Compound	Symmetry	Case	Method	Remark	Result	measured
HfPdAgIn	F4̄3m	-	r²SCAN	-	volume per atom 18 Å3/atom	-
ZrTa₃C₄	I4/mmm	neutral C monovacancy (next to 4 Ta and 2 Zr), 32-atom supercell, referenced to the pure elements	HSE	doubtful: it includes the strain energy of another functional's geometry	defect formation enthalpy ΔH_f 0.8 eV	-
RbScF₂Cl₂	P4/mmm	neutral Cl monovacancy, supercell size: 24 atoms	GW (G0W0 from r2SCAN)	-	calculated max. energy gap near E_F 4.856 eV; calculated energy gap between occupied and unoccupied states 2.413 eV	-
In5NP3As	Cm	(010) surface, 6.1 Å film	HISS	-	calculated smallest valence-to-conduction band gap at the same k-point 1.885 eV	-
Ga₄Al₃N₇	Cm	-	r2SCAN+rVV10	-	calculated max. energy gap near E_F 3.155 eV; calculated energy gap between occupied and unoccupied states 3.155 eV	-
chalcopyrite CdSnP2	I-42d	Pd substituting for Sn, 1 in 8	HSE	-	calculated max. energy gap near E_F 0.440 eV; calculated energy gap between occupied and unoccupied states 0.000 eV	undoped CdSnP2 (I-42d): band gap 1.17 eV
AcHgO6I	P312	neutral Ac interstitial, 27-atom cell, from the pure elements	LAK	doubtful: it includes the strain energy of another functional's geometry	defect formation enthalpy ΔH_f -1.5 eV	-
Zr2Pt2GaSb	I-42d	-	PET-OMAD-S (machine-learned potential)	-	elastic tensor component C44 72.76 GPa; Poisson's ratio (Voigt–Reuss–Hill average) 0.308; polycrystalline longitudinal sound velocity 4.662 km/s; polycrystalline transverse sound velocity 2.456 km/s; θ_D from elastic constants 299.7 K	-
(110)-oriented Ti₂Ag₅ surface	I4/mmm	6.1 Å thick	r²SCAN	-	average DOS within approximately ±0.2 eV of the Fermi level 0.894 states/eV per atom	-
(101̄0)-oriented SrAu₂In surface	P6₃/mmc	4.1 Å thick	HSE	-	calculated VBM–CBM gap 0.0 eV	-
Hf5S3Se5Te2	P3m1	-	HISS	-	average DOS within approximately ±0.4 eV of the Fermi level 0.115 states/eV per atom	-
(0001)-oriented Sc₂Ni₆Si surface	P3̄m1	15.9 Å thick	HSE	-	workfunction 4.4 eV	-
AgCoCl3	Cmc21	sheet, 1 layer	r2SCAN+D3(BJ)	not the ground state	heat of formation -0.8 eV atom⁻¹	-
MgSb₂F₈	-	neutral Sb monovacancy in a sheet, supercell size: 33 atoms	r2SCAN+D3(BJ)-ATM	-	net spin magnetization integrated over the cell 1 Bohr magnetons; maximum atom-resolved spin moment 0.495 Bohr magnetons	-
InBi	P4/nmm	Te substituting for Bi, 1 in 16	r²SCAN	doubtful: it relaxed to a cell whose proportions differ from the given one's by over 8%	energy of substitution -0.7 eV	-
HfPt₃S₃Se₅	Cm	neutral Pt monovacancy (site 2 of 3), 24-atom supercell, referenced to the pure elements	MS0	doubtful: it includes the strain energy of another functional's geometry	defect formation enthalpy ΔH_f 3.6 eV	-
Y6Zn3Si2Ge	C2/m	-	r²SCAN	-	volume per atom 22 Å3/atom	-
Y₂H₂BrI₃	P3m1	neutral Y monovacancy (site 1 of 2), supercell size: 32 atoms	LDA	-	maximum atom-resolved spin moment 0.082 Bohr magnetons	-
KBa₃Nb₄O₁₂	P4/mmm	-	PBEsol+DMFT	-	long-time d-shell moment in the paramagnet (maximum over sites) 0.117 Bohr magnetons; largest equal-time local magnetic moment of any d shell 1.451 Bohr magnetons	-
(010)-oriented LiAg₃Ru₂O₆ surface	C2/m	13.3 Å thick	GGA-PBEsol	doubtful: the cell isn't fully relaxed	average DOS within approximately ±0.2 eV of the Fermi level 0.421 states/eV per atom; spin polarisation near the Fermi level -36.52 %; maximum atom-resolved spin moment 1.065 Bohr magnetons	-
(0001)-oriented IrZn₂Ge surface	P6₃/mmc	16.4 Å thick	WC	doubtful: it includes the strain energy of another functional's geometry	surface energy 1.2 J m⁻²	-
RuOs2Pd4	C2/m	-	BEEF-vdW	-	average DOS within approximately ±0.4 eV of the Fermi level 1.142 states/eV per atom; excess enthalpy over a mechanical mixture of C2/m Os₃Pd₄ and C2/m Ru₃Pd₄ -3.606 meV/atom	-
TaW₂MoGe₈	Pm	neutral Ge monovacancy (site 2 of 8), supercell size: 24 atoms	AM05	-	average DOS within approximately ±0.4 eV of the Fermi level 0.391 states/eV per atom	-
LuScS₂Br₂	Pmm2	-	r²SCAN	-	calculated smallest valence-to-conduction band gap at the same k-point 2.568 eV	-
TaCo₂Ni	-	thin film exposing the (100) face, ≈9-Å-thick layer	HISS	-	average DOS within approximately ±0.2 eV of the Fermi level 0.298 states/eV per atom; spin polarisation near the Fermi level 7.15 %; maximum atom-resolved spin moment 1.911 Bohr magnetons	-
Na₃Ca₃AlP₄	P6₃mc	neutral P-on-Al antisite, 44-atom supercell, referenced to the pure elements	MACE-MPA-0 (machine-learned potential)	-	defect formation enthalpy ΔH_f 1.8 eV	-
RhAlIn2	Pnma	-	GGA-PBEsol	-	average DOS within approximately ±0.4 eV of the Fermi level 0.370 states/eV per atom; excess enthalpy over a mechanical mixture of Pnma RhIn₃ and Pnma RhAl₃ 94.37 meV/atom	-
(100)-oriented Cu₂InGaSe₂Te₂ surface	C2	8.8 Å thick	HSE	-	calculated smallest valence-to-conduction band gap at the same k-point 1.781 eV	-
SnGeBi₄Se₈	Cm	isolated sheet, 2L	HSEsol	-	calculated VBM–CBM gap 0.0 eV	-
CdZn₂HgSTe₃	Amm2	-	Stillinger-Weber (force field)	-	incompressibility 57 GPa	-
Ca₆Mg₂O	Fm3̄m	-	r²SCAN	-	volume per atom 30 Å3/atom	-
TiV₂Ir	F4̄3m	-	HSE	-	average DOS within approximately ±0.2 eV of the Fermi level 0.658 states/eV per atom; average Fermi velocity 4.246 10⁵ m/s	-